First-principles data

formula; space group; case; lab value; functional; remark; V/N [A^3/atom]
Ag2 Cl3 Na1; I4/mmm, #139; -; -; DFT (LDA); -; 20
As1 Ga4 N3; Cm, #8; -; -; vdW-DF3-opt2; -; 14
O4 Ti1 Zr1; C2, #5; -; -; rigid-ion Morse (force field); doubtful; 13
TlNbO3; R3m; -; -; WC; -; 14
Bi2 O4 Sr1; C2/m, #12; +0.75% biaxial strain in the (100) plane; -; rVV10; -; 19
Bi2 O6 Sr1; P3̄1m, #162; -; volume = 15.77 Å³/atom (diffraction); WC; -; 17
Ag1 Cd1 Li1 Se3 Si1 Te1; P1, #1; -; -; SevenNet-l3i5 (machine-learned potential); -; 27
SiSe2; I-42d; at 3 GPa; SiSe2 (Ibam) at ambient pressure: volume = 28.28 Å³/atom (diffraction); PET-OMAD-S (machine-learned potential); -; 23
N2 Se1 Zr2; C2/m, #12; -; -; r²SCAN+D3(BJ)+SOC; -; 15
Mg1 O2; Immm, #71; -; -; optB88-vdW; -; 10
La1 O8 V2 Y1; I4̄m2, #119; -; -; hybrid DFT (HSE06); -; 14
AuIrS2; R-3m; -; -; r²SCAN-L; -; 20
Al2 Se1 Sn1; I4̄2d, #122; -; -; DFT (LDA); -; 26
CdI2-type SiS2; P-3m1; -; SiS2 (I-42d): volume = 21.34 Å³/atom (diffraction); r²SCAN+rVV10; -; 18
Ru1 Si2 Ti2; Immm, #71; -0.8% biaxial strain in the (001) plane; -; hybrid DFT (HSE06); -; 14
Co2Al2Si; P-3m1; -1% uniaxial strain along [0001]; -; DFT-PBEsol; -; 13
Mg1 O6 V2; C2/m, #12; at 4 GPa; Mg1 O6 V2 (C2/m) at ambient pressure: volume = 11.28 Å³/atom (diffraction); DFT (r2SCAN); -; 11
Ir1 O6 Ru1 Sr1; P312, #149; -; -; DFT-PBEsol; -; 14
Ga3 In1 P1 Sb3; P3m1, #156; -; -; PET-MAD-S 1.6 (machine-learned potential); -; 28
H2 O6 P2 Zr1; P3̄, #147; -; H2 O6 P2 Zr1 (P-3m1): volume = 12.89 Å³/atom (diffraction); HSE06+D3; doubtful; 13
Al1 In2 N4 Y1; P4̄2m, #111; -; -; DFT (r2SCAN); -; 15
B1 Cu1 Ti1; Cmcm, #63; -0.75% biaxial strain in the (001) plane; -; DFT (LDA); -; 10
Ti3Pd; Pm-3n; -; -; PET-MAD-S 1.6 (machine-learned potential); -; 16
H8 Mg1 Sr1 Zn2; Cmmm, #65; -; -; PET-MAD-S 1.6+D3(BJ) (machine-learned potential); -; 11